{"compound": "Ti4GaSn", "space_group": "P-6m2", "system": "-4.5% biaxial strain in the (11-20) plane, other dimensions held", "method": "PBEsol", "lowest optical phonon frequency at Γ (imaginary shown as negative) [1/cm]": 90.29}
{"compound": "Ir₃V", "space_group": "Pm-3m", "system": "uniaxial strain ∥ [001]: +3%", "method": "SevenNet-l3i5 (machine-learned potential)", "mean atomic volume [Å^3/atom]": 14.3, "experiment": "unstrained Ir3V (Pm-3m): volume = 13.83 Å³/atom (diffraction)"}
{"compound": "tetradymite (Bi2Te2S)", "space_group": "R-3m", "system": "-1% uniaxial strain along [11-20]", "method": "r2SCAN+rVV10", "cell length c [Å]": 30.57, "density [g/cm^3]": 7.383, "average nearest-neighbor distance [Å]": 3.011, "distance from tellurium to the closest atom in its first coordination shell [Å]": 3.027, "distance from tellurium to the furthest atom in its first coordination sphere [Å]": 3.031, "avg. transverse strain ε_T [%]": 0.327, "experiment": "unstrained Bi2Te2S (tetradymite, R-3m): a = 4.238, c = 29.589 Å, density = 7.4 g/cm³ (specific gravity of mineral)"}
{"compound": "ReRbCl₆", "space_group": "R-3", "method": "PBEsol", "ΔE_f [eV per atom]": -1.04}
{"compound": "AuKBr₂", "space_group": "P6₃/mmc", "method": "HSE06", "ΔE_f [eV per atom]": -1.09}
{"compound": "CaMg5Se6", "space_group": "C2/m", "system": "+1% biaxial strain in the (100) plane, other dimensions held", "method": "r2SCAN", "static k value": 19.4}
{"compound": "hafnon (hafnium(IV) silicate)", "method": "r2SCAN+D3(BJ)", "mean atomic volume [Å^3/atom]": 10.7, "experiment": "volume = 10.73 Å³/atom (diffraction)"}
{"compound": "SnHfSe₃Te", "space_group": "P3m1", "method": "optB88-vdW", "remark": "without LO-TO splitting", "maximum zone-center phonon frequency (no LO-TO splitting) [1/cm]": 237}